ZrInSe [P4/nmm]
functional: HSE06 hybrid DFT
near-Fermi-level density of states (DOS, window half-width ≈ 0.2 eV): 0.345 states/eV per atom

Li2HgSiSe4 [I-42m]
functional: DFT (PBEsol)
incompressibility: 38 GPa

BeZnPb2SbPAs2 [P1]
functional: optB86b-vdW
near-Fermi-level density of states (DOS, window half-width ≈ 0.4 eV): 0.150 states/eV per atom

BaPdO3 [P63mc]
functional: DFT (PBEsol)
electron effective mass m*: 1.50 m_e

RuRh2In2Ga [I4/mmm]
functional: DFT (PBEsol)
formation energy per atom: -0.4 eV/atom

Y6SnGeC2 [Fm-3m]
functional: DFT (PBEsol)
incompressibility: 89 GPa

PtAg5 [P-6m2]
functional: EAM (force field)
incompressibility: 122 GPa

scheelite-type ScVO4 [I41/a]
functional: PET-MAD-S 1.6 (machine-learned potential)
remark: without LO-TO splitting
highest Γ-point phonon frequency: 814 1/cm
lab value: highest zone-centre phonon = 826.1 cm⁻¹ (powder, Raman)

Na4Se3S [P3m1]
functional: PET-OMat-S (machine-learned potential)
incompressibility: 23 GPa

TiRh3 [R-3m]
functional: r2SCAN meta-GGA
near-Fermi-level density of states (DOS, window half-width ≈ 0.4 eV): 0.842 states/eV per atom

La2CuSi3 [P-6m2]
functional: DFT (PBEsol)
ρ × λ parallel to the c axis: 76.19 10⁻¹⁶ Ω m²

Pd2Cu3In [P-62m], on the lattice of Au2Cu3In
functional: DFT-LDA
near-Fermi-level density of states (DOS, window half-width ≈ 0.2 eV): 0.369 states/eV per atom

Ge4Se3S [Cm]
functional: HSE06 hybrid DFT
calculated E_g (direct): 1.797 eV

CuAgGe2N2O2 [Pm]
functional: DFT (PBEsol)
isotropic aggregate V_P: 4.799 km/s
polycrystalline transverse sound velocity: 2.761 km/s
elastic Debye temperature θ_D: 379.7 K

Sc5AlSb6 [R3]
functional: MACE-MPA-0 (machine-learned potential)
remark: without LO-TO splitting
highest Γ-point phonon frequency: 231 1/cm

Cd2Hg2S3Se [Pmm2]
functional: TASK
direction-averaged hole mass m_h (harmonic mean): 0.290 m_e

Ta2Nb7 [C2/m], (100) plane strained biaxially by -1%
functional: HSE06 hybrid DFT
calculated energy gap: 0.0 eV

NbAuLi [Cmme], pressure: 12 GPa
functional: DFT (PBEsol)
V/N: 14 Å³ per atom

Gd2La2ON3 [Pm]
functional: HSE06 hybrid DFT
V/N: 17 Å³ per atom

TaRu3Ge2 [P4/mmm], [001] axis strained uniaxially by -0.8%
functional: PET-OMat-S (machine-learned potential)
remark: without LO-TO splitting
highest Γ-point phonon frequency: 252 1/cm

PdPtBr6 [R-3]
functional: DFT (PBEsol)
remark: without LO-TO splitting
highest Γ-point phonon frequency: 208 1/cm

WNbGeSi3 [Cm]
functional: HSE06 hybrid DFT
near-Fermi-level density of states (DOS, window half-width ≈ 0.2 eV): 0.213 states/eV per atom

Mo8Pd [I4/mmm]
functional: BLYP
near-Fermi-level density of states (DOS, window half-width ≈ 0.2 eV): 0.983 states/eV per atom

YCu3Sb2 [P-3m1]
functional: PET-OMAD-S (machine-learned potential)
remark: without LO-TO splitting
highest Γ-point phonon frequency: 187 1/cm